DFT results

Compound, Symmetry, Case, experiment, Functional, Average volume per atom [Å³ per atom]
pyrochlore Lu2V2O7, Fd-3m, under 4 GPa pressure, -, DFT (r2SCAN), 10.9
KOsF6, R-3, -, volume 15.14 Å³/atom (diffraction), DFT-PBEsol, 15.0